Sn3GeSe4 (space group Cm) / rev-vdW-DF2 / mean atomic volume 27.1 Å³/atom
tetragonal TiSnSr₂O₆ (space group P4/mmm), started as P4mm / r²SCAN / ρ 5.708 g/cm^3 / average distance from each atom to its closest neighbor 2.131 Å / lattice parameter a 3.999 Å / cell parameter along the c axis 7.965 Å / minimum distance from Sn to any other atom 1.999 Å
rhombohedral Nb₂CuNaO₆ (space group R3) / GGA-PBE (remark: doubtful) / harmonic mean of the directional hole effective masses 3.673 m₀
ψ-In₂Au₃, +2% biaxial strain in the (0001) plane / GGA-PBE / mean atomic volume 22.6 Å³/atom
trigonal NbHf₂ (space group P-3m1), at 4 GPa / GGA-PBE / near-Fermi-level density of states (DOS, window half-width ≈ 0.2 eV) 0.970 states/eV per atom
tetragonal TaZrB₂ (space group P4/mmm) / r²SCAN / mean atomic volume 13.2 Å³/atom
orthorhombic Ni₅CoCuMn (space group Pmmm) / r²SCAN / near-Fermi-level density of states (DOS, window half-width ≈ 0.2 eV) 0.672 states/eV per atom / spin polarisation near the Fermi level -54.34 % / largest local spin magnetic moment μ_spin 3.470 Bohr magnetons
Janus SnSSe, +1.2% uniaxial strain along [11-20] / DFT-LDA / computed E_gap 0.48 eV [experiment: SnSSe (alloy, P-3m1): band gap = 1.59 eV (nanostructure, diffuse reflectance)]
MgMn3Se4 (space group P-4m2) / GGA-PBE / computed E_gap 1.31 eV
half-Heusler CoTiSb / PET-MAD-S 1.6+D3(BJ) (machine-learned potential) / mean atomic volume 16.3 Å³/atom
LuGa2AlS6 (space group R3) / r²SCAN / effective mass of electrons 0.26 m₀
orthorhombic CrTa₂C₃ (space group Immm), +2% biaxial strain in the (001) plane / MACE-MPA-0 (machine-learned potential) / mean atomic volume 10.6 Å³/atom
orthorhombic BaI2 (space group Pnma), +4.5% biaxial strain in the (001) plane / GGA-PBEsol / mean atomic volume 41.4 Å³/atom [experiment: unstrained BaI2 (Pnma): volume = 42.18 Å³/atom (diffraction)]
ordered MoS₀.₅Se₁.₅, 2D sheet / r²SCAN / harmonic mean of the directional hole effective masses 0.600 m₀
modderite (CoAs), +3% biaxial strain in the (001) plane, other dimensions held / SevenNet-l3i5 (machine-learned potential) / strain energy 24.72 meV per atom / mean in-plane stress σ_∥ (positive = tensile) 9.218 GPa
hexagonal GaTi₆As (space group P-6m2), -2% biaxial strain in the (0001) plane / GGA-PBEsol / near-Fermi-level density of states (DOS, window half-width ≈ 0.2 eV) 0.898 states/eV per atom / mean in-plane stress σ_∥ (positive = tensile) -5.575 GPa
pyrite IrO₂ / SevenNet-0 (machine-learned potential) / bulk modulus 277 GPa
orthorhombic ZrGeTe₄ (space group Cmc2₁), -3.6% uniaxial strain along [001] / r²SCAN+D3(BJ) / lattice parameter a 4.019 Å / unit cell dimension b 16.48 Å / cell parameter along the c axis 10.66 Å / ρ 6.346 g/cm^3 / average distance from each atom to its closest neighbor 2.720 Å / min. Ge–1NN distance 2.656 Å [experiment: ZrGeTe4 (orthorhombic layered, Cmc21): a = 3.986, b = 15.95, c = 11.021 Å (single crystal XRD, on the paper's own axes)]
chalcopyrite MgSiN₂, at 2.5 GPa / PET-OMat-S (machine-learned potential) / mean atomic volume 10.7 Å³/atom
cubic TaAgO₃ (space group Pm-3m) / GW (G0W0 from LDA) / computed direct gap E_g,dir 4.039 eV
NbSSe, 2D sheet / GGA-PBEsol (remark: without LO-TO splitting) / highest phonon wavenumber at q = 0 (without LO–TO splitting) 373 cm⁻¹
hexagonal VWSe₄ (space group P-6m2), on the lattice of WMoSe4 / rev-vdW-DF2 / net magnetic moment μ 0.15 μB per atom
trigonal Zn₅MgO₆ (space group P31m) / DFT-LDA / effective mass of electrons 0.18 m₀
hexagonal Bi₃Mn₄As (space group P-6m2), on the lattice of Mn4Sb3As / DFT-LDA / net magnetic moment μ 1.65 μB per atom